Calculated properties

Within r²SCAN+U+rVV10, orthorhombic VCrO4 [Cmcm, No. 63] is found to have an average volume per atom of 11.3 Å³/atom. Experimentally, it has a volume of 11.38 Å³/atom (diffraction).
TaTeS(001) surface [P2/m, No. 10] was studied in vdW-DF3-opt2, where its surface energy γ equals 0.22 J/m².